Compound, Space group, Case, Theory, Remark, Result, measured
Nb2Pd3Ag, P4mm, -, DFT-r2SCAN, -, "crystal density 10.44 g/cc; ⟨dNN⟩ 2.753 angstrom; a-axis lattice constant 3.379 angstrom; lattice parameter c 8.538 angstrom; ⟨dNN⟩ (Nb site, 10-fold coordination) 2.793 angstrom", -
AlCl3, C2/c, at 2 GPa, rev-vdW-DF2, -, "crystal density 2.479 g/cc; ⟨dNN⟩ 2.146 angstrom; ⟨dNN⟩ (Al site, 4-fold coordination) 2.234 angstrom", AlCl3 (hexagonal) at ambient pressure: density = 2.44 g/cm³ (298 K)
TiRhAgAl, I-4m2, -, DFT-r2SCAN, -, "crystal density 7.780 g/cc; ⟨dNN⟩ 2.769 angstrom; a-axis lattice constant 3.916 angstrom; lattice parameter c 7.949 angstrom; ⟨dNN⟩ (Rh site, 12-fold coordination) 2.783 angstrom", -
BiCsSe2, R-3m, -, DFT-PBEsol, -, "crystal density 6.280 g/cc; ⟨dNN⟩ 3.104 angstrom; a-axis lattice constant 4.296 angstrom; lattice parameter c 24.81 angstrom; ⟨dNN⟩ (Bi site, 6-fold coordination) 2.961 angstrom", -
β-brass (CuZn), Pm-3m, -, DFT-PBEsol, -, "crystal density 8.648 g/cc; ⟨dNN⟩ 2.524 angstrom; a-axis lattice constant 2.914 angstrom; ⟨dNN⟩ (Zn site, 8-fold coordination) 2.524 angstrom", "density = 8.32 g/cm³ (zhanghengite, calculated from X-ray cell), a = 2.95 Å (β' (β-brass), CsCl type, 298 K)"
Ga5Al2N5Sb2, R3m, -, DFT-r2SCAN, -, "crystal density 5.456 g/cc; ⟨dNN⟩ 2.034 angstrom; a-axis lattice constant 3.149 angstrom; lattice parameter c 76.16 angstrom; ⟨dNN⟩ (N site, 4-fold coordination) 1.936 angstrom", -
CoNiAl2, P2_1/m, -, DFT-r2SCAN, -, crystal density 5.921 g/cc; ⟨dNN⟩ 2.426 angstrom; a-axis lattice constant 5.034 angstrom; cell length b 2.666 angstrom; lattice parameter c 7.172 angstrom; lattice parameter β (conventional cell) 90.20 deg, -
double perovskite Ba2NiMoO6, Fm-3m, -, DFT-HSE06, -, "crystal density 6.703 g/cc; ⟨dNN⟩ 2.119 angstrom; a-axis lattice constant 8.044 angstrom; ⟨dNN⟩ (Ni site, 6-fold coordination) 2.109 angstrom", a = 8.049 Å (diffraction)
Ta4Ti3, P6/mmm, -, DFT-r2SCAN, -, "crystal density 11.63 g/cc; ⟨dNN⟩ 2.707 angstrom; a-axis lattice constant 5.250 angstrom; lattice parameter c 5.186 angstrom; ⟨dNN⟩ (Ti site, 4-fold coordination) 2.625 angstrom", -
rock-salt CdTe, -, "ε_[001] = +0.8%, uniaxial", DFT-r2SCAN, -, crystal density 7.051 g/cc; ⟨dNN⟩ 3.036 angstrom; shortest bond length from Te to its first coordination sphere 3.036 angstrom; longest Te–neighbour distance in the first coordination sphere 3.067 angstrom; mean strain normal to the load axis -0.207 %, unstrained CdTe (F-43m): density = 5.86 g/cm³ (300 K)
SrCoSb, P63/mmc, -, DFT-PBEsol, -, "crystal density 6.114 g/cc; ⟨dNN⟩ 2.769 angstrom; a-axis lattice constant 4.269 angstrom; lattice parameter c 9.235 angstrom; ⟨dNN⟩ (Co site, 3-fold coordination) 2.465 angstrom", -
NbCo, P2/m, -, DFT-r2SCAN, -, crystal density 9.085 g/cc; ⟨dNN⟩ 2.585 angstrom; a-axis lattice constant 4.647 angstrom; cell length b 2.739 angstrom; lattice parameter c 6.814 angstrom; lattice parameter β (conventional cell) 106.2 deg, -
AlB2-type CrB2, -, -, DFT-r2SCAN, -, "crystal density 5.199 g/cc; ⟨dNN⟩ 1.915 angstrom; a-axis lattice constant 2.981 angstrom; lattice parameter c 3.056 angstrom; ⟨dNN⟩ (Cr site, 12-fold coordination) 2.301 angstrom", "density = 5.22 g/cm³ (pycnometry), a = 2.969 Å (hexagonal)"
HfCo4Ge3, I4/mmm, -, DFT-PBEsol, -, "crystal density 10.50 g/cc; ⟨dNN⟩ 2.476 angstrom; a-axis lattice constant 3.984 angstrom; lattice parameter c 12.60 angstrom; ⟨dNN⟩ (Hf site, 14-fold coordination) 2.766 angstrom", -
Cu3SbS4, Amm2, atomic ordering with Ima2 symmetry, DFT-r2SCAN, doubtful: a label or description may not fit the structure that was computed, crystal density 4.908 g/cc; ⟨dNN⟩ 2.300 angstrom, "Cu3SbS4 (famatinite, I-42m): density = 4.635 g/cm³ (300 K)"
MnZnS2, P3m1, ferromagnetic (0001) planes stacked antiferromagnetically, DFT-r2SCAN, -, crystal density 3.670 g/cc; ⟨dNN⟩ 2.360 angstrom, -